DFT results

At the HSE06 level, Ca3FeNb2O9 [P-3m1] (at 12 GPa) (remark: doubtful: a missing or small moment may come from starting with too little spin, or none) shows a calculated energy band gap of 2.0 eV.
According to HSE06, TiCuSiP [P4/nmm] (lattice parameters set to ZrCuSiP values) has a calculated energy band gap of 0.0 eV.
At the PBEsol+SOC level, intermetallic TaMn2In [P4/mmm] (FM ordering) shows a density of states within about 0.4 eV of the Fermi energy of 0.945 states/eV per atom, a highest spin moment of any atom of 1.593 Bohr magnetons and a largest orbital moment magnitude on any atom of 0.030 Bohr magnetons.
At the PBEsol+DMFT level, FeNi5 [Cmmm] shows a largest persistent d-electron local moment in the paramagnet of 2.485 Bohr magnetons and a largest unscreened (instantaneous) d-shell local moment of 2.725 Bohr magnetons.
According to optB86b-vdW, CuSbTe3 [Cmc21] (remark: doubtful: it includes the strain energy of another functional's geometry) has a formation energy per atom of 0.0 eV per atom.
At the PBEsol level, IrRh6Zn [P4/mmm] (remark: without LO-TO splitting) shows a highest optical phonon frequency at Γ of 241 cm^-1.
According to r2SCAN, Al4GaNP4 [Imm2] (uniaxially strained by +2% along [001]) has a volume of 18 Å³ per atom.
According to HISS, Hf4TaN4 [I4/m] has a calculated energy band gap of 0.0 eV.
According to TASK, MnFe4Ni3 [Pmm2] has a magnetic moment of 2.1 Bohr magnetons per atom.
At the HSE06 level, ordered MgS0.25Te0.75 [R3m] shows an electron effective mass of 0.24 m_e.
At the HSE06+D3(BJ) level, C14H14N4O4 [P-1] (at 4 GPa) shows a volume of 8 Å³ per atom. When C14H14N4O4 (P-1) at ambient pressure is measured, the volume is 9.93 Å³/atom (298 K, diffraction).
At the PBEsol level, ordered MnPd2Si0.5Ge0.5 [Amm2] (FM ordering) shows a formation energy per atom of -0.4 eV per atom.